Within DFT (r2SCAN), the (100) surface of InGaPSb (space group Pmm2) (14.7 Å film) is found to have a surface energy of 0.39 J/m2.

a (110)-oriented Sc4AsSe4 surface (space group I4/m) (thickness t = 18.0 Å) was studied in DFT (PBEsol), where its density of states within about 0.2 eV of the Fermi level equals 0.305 states/eV per atom.

Within DFT (r2SCAN), N on the O site in RaSrNiWO6 (space group F-43m) (1 of 24 replaced) (remark: not the ground state; doubtful: the moment doesn't fit the electron count, so bands are partly filled on this k-mesh) is found to have a net spin moment of the cell of 7.667 μB and a largest spin moment on one atom of 1.737 μB.

a (100)-oriented Pt4CuAl3 surface (space group Fmmm) (thickness t = 7.9 Å) was studied in hybrid DFT (HSE06) (remark: doubtful), where its work function equals 4.86 eV.

Within DFT (PBEsol), Sc on the Ti site in TiPtCu4 (space group F-43m) (1 of 4 replaced) is found to have a substitution energy of -0.71 eV.

Pb substituting for Bi (site 1 of 2) in MgBiO3 (space group R3) (25% Pb) was studied in DFT (r2SCAN), where its lattice constant a equals 5.517 Å, its lattice constant c equals 14.28 Å, its mean distance from the doped site to its 6 nearest neighbours equals 2.215 Å and its change in volume per atom equals -0.480 %.

Within PBEsol+D3, a (001)-oriented K4InBr5 surface (space group I4/m) (thickness t = 13.1 Å) (remark: doubtful: it includes the strain energy of another functional's geometry) is found to have a surface energy of 0.21 J/m2.

A (0001) thin film of Ru4Co (t_film ≈ 11 Å, surface ∥ parent {111}_cubic, outermost Ru → Ir) was studied in DFT (PBEsol) (remark: doubtful), where its net moment equals 0.28 μB/atom.

Within PET-MAD-S 1.6 (machine-learned potential), Ti on the Hf site in HfZrCr4 (space group F-43m) (1 of 4 replaced) is found to have a substitution energy of 0.07 eV.

Within PBEsol+D3(BJ), a (11-20) thin film of LiBr (≈8 Å thick, Br → F substitution at the outermost Br sites) is found to have an electron affinity of 1.48 eV.

P on the N site in Ti3FeN (space group Cmcm) (1 of 6 replaced) was studied in DFT (r2SCAN), where its substitution energy equals 3.09 eV.

Within DFT (PBEsol), a (10-10) thin film of Y3PtIn3Sn2 (thickness ≈ 13 Å, indices referred to the ordered cell, Pb substituted for the outermost Sn) is found to have a work function of 3.47 eV.

Within MS-B86bl, Pt on the Mg site (site 2 of 2) in Mg2SiO4 (space group P-3m1) (Pt doping level: 6.25%) is found to have a theoretical gap between filled and empty levels of 1.266 eV.

a (11-20)-oriented HfTeH2 surface (space group R3m) (thickness t = 7.1 Å) was studied in DFT (r2SCAN), where its theoretical band gap equals 1.28 eV.

Within r²SCAN+rVV10, the neutral Pd vacancy (site 2 of 5) in MnPd14Cu (space group P4/mmm) (32-site supercell, all Δμ = 0 relative to the elemental phases) is found to have a defect formation energy of 1.28 eV.

a (110)-oriented Sc3RuPt2 surface (space group P4/mmm) (thickness t = 9.3 Å) was studied in hybrid DFT (HSE06), where its work function equals 3.88 eV.

Within r²SCAN+D3(BJ), a neutral As interstitial in Ga3Al2As3Sb2 (space group Imm2) (30 atoms per supercell) (remark: doubtful) is found to have a net spin moment of the cell of 0.428 μB and a largest spin moment on one atom of 0.067 μB.

a (100)-oriented Si2GeSn surface (space group P2/m) (H-passivated thin film, t = 20.0 Å) was studied in DFT (PBEsol), where its work function equals 4.07 eV.

Within DFT (LDA), the (0001) surface of Y2Pd6B (space group R-3m) (9.3 Å film) is found to have a theoretical band gap of 0.00 eV.

Within DFT (r2SCAN), N on the C site in a sheet of Nb2CSe2 (1 of 9 replaced) (remark: doubtful: the cells may differ in a second way, such as a distortion that only some of them made, so their differences needn't come from the stated change) is found to have a mean distance from the doped site to its 6 nearest neighbours of 2.289 Å.

A two-dimensional structure of Sb2S2Te (space group R3m) (2L) was studied in rVV10 (remark: doubtful: the gap is so narrow that the bands may be inverted), where its mean electron mass equals 0.12 m_e.

Within DFT (PBEsol), alpha-AgAlO2 is found to have a theoretical widest gap near the Fermi level of 1.484 eV and a theoretical gap between filled and empty levels of 1.484 eV. Experimentally, it has a band gap of 3.2 eV (3-layer polytype, powder, diffuse reflectance).

Within WC, a (110)-oriented RuPtNi2 surface (space group P4/mmm) (thickness t = 9.3 Å) is found to have a work function of 4.89 eV.

Within DFT (PBEsol), Pb on the Ti site in Ti3Pt (space group Pm-3n) (1 of 24 replaced) is found to have a substitution energy of 1.22 eV.